Computed values

PET-OMat-S (machine-learned potential) predicts that Ni₇IrSi₈ (No. 8) (+3% (001) biaxial strain) has a strain energy of 17.36 meV per atom and a mean in-plane stress (negative in compression) of 7.019 GPa. DFT-PBE gives Hf3TiN4 (Pm-3m) (on the lattice of Hf3ZrN4) a D(E) averaged from about 0.2 eV below to about 0.2 eV above EF of 0.408 states/eV per atom. DFT-PBEsol predicts that thortveitite-type Mg₂P₂O₇ has a hole conductivity effective mass (directional harmonic mean) of 2.180 m0. TPSS predicts that WNbO₄ (No. 65) has a computed bandgap of 0.00 eV. DFT-PBE gives MgSeO4 (Cmcm) a mass density of 3.637 g/cc, a ⟨dNN⟩ of 1.730 Å, a lattice parameter a of 5.499 Å, a b lattice parameter of 8.342 Å, a unit-cell edge length c of 6.658 Å and an average of the 6 shortest interatomic distances from the Mg site of 2.131 Å. DFT-PBE predicts that HfGeSiO₆ (No. 3) (remark: doubtful) has a hole conductivity effective mass (directional harmonic mean) of 2.646 m0. DFT-PBEsol gives L11 CoPt (remark: not the ground state) a D(E) averaged from about 0.4 eV below to about 0.4 eV above EF of 1.487 states/eV per atom and a maximum spin magnetic moment on a single atom of 1.750 μ_B. In the lab, CoPt (CuAuI type, P4/mmm) shows an ordered moment of 1.6 μB (for Co, atomically ordered). DFT-PBE gives AlCuPt₂ (No. 123) a volume of 14.2 Å3/atom. DFT-r2SCAN predicts that TaGeC2 (P63mc) has a formation energy of 0.27 eV/atom. DFT-PBEsol predicts that GeC₅ (No. 156) (-1.2% (0001) biaxial strain) has a volume of 7.4 Å3/atom. DFT-PBE predicts that InGaZnO4 (R3m) (-1% biaxial strain in the (0001) plane) has a computed bandgap of 1.21 eV. Measurements on unstrained InGaZnO4 (R-3m) find a band gap of 3.27 eV (powder, optical gap). PET-OMat-S (machine-learned potential) gives GeSnC2 (R3m) (+2.4% uniaxial strain along [0001]) a volume of 15.0 Å3/atom. DFT-r2SCAN predicts that IrTe2 (C2/m) (+2% biaxial strain in the (001) plane) has a volume of 24.7 Å3/atom. As measured, unstrained IrTe2 (C2) has a volume of 23.77 Å³/atom (100 K, diffraction). rev-vdW-DF2 gives MgPbO2 (Amm2) a hole conductivity effective mass (directional harmonic mean) of 0.754 m0. DFT-PBEsol gives SnBaS₂ (No. 14) (+1% [010] uniaxial strain) a computed minimum direct energy gap of 1.701 eV. In experiments on unstrained SnBaS2 (monoclinic, P21/c), the band gap is 2.4 eV. DFT-PBEsol predicts that Cr2MoCN2 (Amm2) (at 4 GPa) has a total density of states (TDOS) at EF of 0.565 states/eV per atom. DFT-PBEsol gives an isolated sheet of MoTe₂ a computed minimum direct energy gap of 1.178 eV. MACE-MPA-0 (machine-learned potential) gives CuCo₂ (No. 139) an elastic stiffness constant C44 of 117.7 GPa, an isotropic Poisson ratio (VRH) of 0.292, a longitudinal wave speed cL in a polycrystal of 5.572 km/s, a polycrystalline transverse sound velocity of 3.022 km/s and a θD^el of 446.9 K. DFT-PBE predicts that Ni₆ScAsP₃ (No. 187) (-1.2% [0001] uniaxial strain) has a lattice parameter a of 6.731 Å, a unit-cell edge length c of 3.509 Å, a mass density of 6.814 g/cc, a ⟨dNN⟩ of 2.322 Å, a shortest center-to-vertex distance in the Ni coordination polyhedron of 2.201 Å and a largest Ni–ligand distance in the first coordination shell of 2.765 Å. DFT-PBEsol predicts that TaSiGe2 (P-4m2) has a volume of 23.0 Å3/atom. PBE+D3(BJ) predicts that HfS3 (P21/m) has a shortest center-to-vertex distance in the Hf coordination polyhedron of 2.578 Å and a largest Hf–ligand distance in the first coordination shell of 2.679 Å. DFT (LDA) gives SnGeS₄ (No. 10) ([010], [001] shear strain component = +6.75%) an electron band mass of 0.33 m0. DFT (LDA) predicts that NbF₅ (No. 87) (lattice parameters set to BiF₅ values) has a computed bandgap of 4.54 eV. LAK predicts that SiGe (P3m1) (+2.4% biaxial strain in the (0001) plane) has a strain energy of 15.51 meV per atom and a mean in-plane stress (negative in compression) of 4.465 GPa.